Calculations on the V_{In}× defect (site 2 of 2) in indium(II) sulfide (InS) (No. 160) (S-rich limit, 28-atom supercell) with PET-OMat-S+D3(BJ) (machine-learned potential) yield a defect formation energy of 1.19 eV.
With DFT (r2SCAN), we obtain for a (11-20) slab of CoNiCu (No. 156) (film thickness 3.7 Å) (remark: doubtful: it includes the strain energy of another functional's geometry) a surface energy of 2.22 J/m².
With PBE0@PBE, we obtain for the (100) surface of Ge5Si (I-4m2) (8.1 Å film, hydrogen-capped) an ionization potential of 5.21 eV.
Calculations on the (11-20) surface of Si2CGe (P3m1) (6.9 Å film) with PET-OMat-S (machine-learned potential) yield a surface energy of 0.39 J/m².
With DFT (LDA), we obtain for O substituting for P (site 1 of 2) in In3P2Sb (P3m1) (1 in 8) a lattice constant a of 4.214 Å, a lattice constant c of 10.43 Å, a mean distance from the doped site to its 4 nearest neighbours of 2.282 Å and a change in volume per atom of -3.202 %.
With DFT-PBE, we obtain for Sn₂Si₃C₂Ge₃ (No. 8) an energy of formation of 0.35 eV per atom.
With PBE+rVV10L, we obtain for the (110) surface of InN (F-43m) (12.5 Å film) (remark: doubtful: it includes the strain energy of another functional's geometry) a surface energy of 1.51 J/m².
Calculations on YSc₂InGa₂N₆ (No. 8) with DFT-PBEsol (remark: doubtful) yield a hole mass (harmonic mean over directions) of 0.636 m_e.
Calculations on BaPtSi (No. 198) with DFT-PBE yield a lattice constant a of 6.706 Å. In the lab, it shows a = 6.633 Å.
Calculations on a (001) slab of CuZnS₄ (No. 14) (film thickness 11.9 Å) with DFT-PBEsol (remark: doubtful: it includes the strain energy of another functional's geometry) yield a surface energy of 0.46 J/m².
With SCAN, we obtain for a (11-20) slab of sodium lanthanum oxide (NaLaO₂) (No. 166) (film thickness 7.2 Å) an electron affinity of 0.97 eV.
Calculations on a sheet of HfZrSe2Te2 (C2/m) (1 layer) with PBE+D3(BJ) yield a work function of 4.91 eV.
Calculations on Sn₂PbGeSi₄O₁₆ (No. 8) with rSCAN (remark: doubtful: it includes the strain energy of another functional's geometry) yield an energy of mixing from SnGeSi2O8 and SnPbSi2O8 in the Pm structure of 8.957 meV/atom.
With LAK, we obtain for the V_{N}× defect (site 8 of 16) in Si₂GeN₄ (No. 1) (calculated in a cell of 28 atoms) a net spin moment of the cell of 1 μB and a largest spin moment on one atom of 0.176 μB.
With DFT-PBE, we obtain for the (111) surface of antifluorite Rb2S (Fm-3m) (18.1 Å film) an ionization potential of 2.89 eV.
With DFT (r2SCAN), we obtain for a (010) slab of SiSn (No. 44) (11.1-Å-thick slab passivated with hydrogen) an electron affinity of 3.79 eV.
With CHGNet 0.3.0 (machine-learned potential), we obtain for a (11-20) slab of AlCo (No. 187) (film thickness 6.8 Å) a surface energy of 1.69 J/m².
Calculations on a (10-10) surface slab of AuSn (ca. 12 Å thick) with DFT-PBE yield a lattice constant a of 4.414 Å, a lattice constant b of 5.660 Å, a mean distance to the nearest neighbour of 2.842 Å and a height between the outermost atoms of 9.745 Å.
With PET-OMAD-S (machine-learned potential), we obtain for a (10-11) slab of A7 elemental antimony (film thickness 14.4 Å) a surface energy of 0.34 J/m².
Calculations on the (100) surface of WMo (Cmmm) (11.0 Å film) with vdW-DF-cx (remark: doubtful: it includes the strain energy of another functional's geometry) yield a surface energy of 4.17 J/m².
With DFT-PBEsol, we obtain for CeCuSb₂ (No. 129) a net moment of 0.11 μB per atom.
Calculations on PbGeSi6C6Sn2 (Pm) with DFT (r2SCAN) yield a mean distance from Ge to its 4 nearest neighbours of 2.385 Å and a mean distance from Pb to its 4 nearest neighbours of 2.894 Å.
With DFT-PBEsol, we obtain for GeSi₂C₂Sn (No. 8) an energy of formation of 0.31 eV per atom.
With DFT-PBEsol, we obtain for Hg substituting for Al in InAlP2 (P3m1) (1 in 9) a computed widest gap near the Fermi level of 1.446 eV and a computed gap between filled and empty levels of 0.000 eV. Experimentally, Al0.5In0.5P (alloy, F-43m) has a smallest direct gap of 2.61 eV (film, 6e+17 carriers per cm³, p-type cladding layer in laser structure, photoreflectance).
With optB88-vdW, we obtain for the (010) surface of NiAl2 (P21/m) (7.0 Å film) a density of states within about 0.2 eV of the Fermi level of 0.534 states/eV per atom.
With HSE06@PBE, we obtain for a (010) slab of fergusonite yttrium orthoniobate (No. 15) (film thickness 5.5 Å) an electron affinity of 2.38 eV.
Calculations on Zn₆Ga₂AlBN₈ (No. 1) with DFT (LDA) (remark: doubtful: it includes the strain energy of another functional's geometry) yield an energy of mixing from Zn3GaAlN4 and Zn3GaBN4 in the Cc structure of -1.408 meV/atom.
With r²SCAN+D3(BJ)-ATM, we obtain for cubic zirconium(IV) carbide a density of states within about 0.4 eV of the Fermi level of 0.135 states/eV per atom, a shear modulus (Hill average) of 174.3 GPa, a Young's modulus (Hill average) of 419.1 GPa, an elastic constant C11 of 482.9 GPa, an elastic constant C12 of 110.7 GPa and an elastic constant C44 of 166.8 GPa. Measurements on it find a shear modulus of 164.5 GPa, a Young's modulus of 402 GPa (before irradiation), a C11 of 472 GPa (single crystal, 298 K, carbon-deficient, ZrC0.89 to ZrC0.94), a C12 of 100 GPa (rock salt (B1)) and a C44 of 160 GPa (rock salt (B1)).
With DFT-PBEsol, we obtain for the Sn_{Si}× defect (site 1 of 3) in Sn₂Si₅Ge₇ (No. 44) (28-atom supercell, referenced to the pure elements) a defect formation energy of 0.17 eV.
Calculations on a 2D sheet of Sb₂SeTe₂ (No. 160) (thickness of 3 layers) with r²SCAN+D3(BJ) yield a mean distance to the nearest neighbour of 2.950 Å, a height between the outermost atoms of 27.39 Å and a mean spacing of the layers of 10.08 Å.
With DFT-PBEsol, we obtain for the (100) surface of CoNiGeSi (P21) (4.5 Å film) a surface energy of 1.21 J/m².
Calculations on Ta₂GeSe (No. 44) with PET-MAD-S 1.6 (machine-learned potential) yield a volume of 17.5 Å³ per atom.